C5H5BO4 (P21/c): theory against experiment

Volume: lab: 9.85 Å³/atom (100 K, diffraction) | calculated: rVV10 9.544 Å³/atom; r2SCAN+D3(BJ) 9.482 Å³/atom; r2SCAN+rVV10 9.32 Å³/atom; r2SCAN+D3(BJ)-ATM 9.58 Å³/atom; HSE06+D3(BJ) 9.878 Å³/atom